{"formula": "Sr2CuInO3Se", "sg": "P4/nmm", "case": "on the lattice of Sr2CuInO3S", "xc": "r2SCAN", "remark": "without LO-TO splitting", "highest zone-center phonon frequency [cm⁻¹]": 663}
{"formula": "AlLa2Y", "sg": "No. 123", "case": "using the MgLa2Y cell parameters", "xc": "HSEsol", "remark": "without LO-TO splitting", "highest zone-center phonon frequency [cm⁻¹]": 155}
{"formula": "VGaRu2", "sg": "No. 123", "xc": "r2SCAN", "remark": "without LO-TO splitting", "highest zone-center phonon frequency [cm⁻¹]": 272}
{"formula": "magnesium molybdate (MgMoO4)", "sg": "No. 141", "xc": "PET-OMat-S (machine-learned potential)", "remark": "without LO-TO splitting", "highest zone-center phonon frequency [cm⁻¹]": 881}
{"formula": "Ba4Cl3FAt4", "sg": "No. 121", "xc": "PET-MAD-S 1.6+D3(BJ) (machine-learned potential)", "remark": "without LO-TO splitting", "highest zone-center phonon frequency [cm⁻¹]": 198}
{"formula": "Pt2LiB", "sg": "No. 164", "xc": "HSE06", "remark": "without LO-TO splitting", "highest zone-center phonon frequency [cm⁻¹]": 476}
{"formula": "KAgC2", "sg": "No. 123", "case": "biaxial ε∥ = -1.5%, (110) plane", "xc": "PET-OMat-S (machine-learned potential)", "remark": "without LO-TO splitting", "highest zone-center phonon frequency [cm⁻¹]": 2007, "lab value": "unstrained KAgC2 (P4/mmm): highest zone-centre phonon 1963 cm⁻¹ (Raman)"}
{"formula": "MoPt3Al2", "sg": "P4/mmm", "xc": "SevenNet-l3i5 (machine-learned potential)", "remark": "without LO-TO splitting", "highest zone-center phonon frequency [cm⁻¹]": 305}
{"formula": "K2MgH3F", "sg": "Immm", "case": "+2% biaxial strain in the (001) plane", "xc": "r2SCAN", "remark": "without LO-TO splitting", "highest zone-center phonon frequency [cm⁻¹]": 1130}
{"formula": "Ga2B2P3Sb", "sg": "No. 160", "xc": "PET-MAD-S 1.6 (machine-learned potential)", "remark": "without LO-TO splitting", "highest zone-center phonon frequency [cm⁻¹]": 747}
{"formula": "MgHgZn2S4", "sg": "No. 160", "case": "biaxial ε∥ = -1.2%, (0001) plane", "xc": "r2SCAN", "remark": "without LO-TO splitting", "highest zone-center phonon frequency [cm⁻¹]": 390}
{"formula": "CaMnF6", "sg": "No. 148", "xc": "HSE06", "remark": "without LO-TO splitting", "highest zone-center phonon frequency [cm⁻¹]": 653}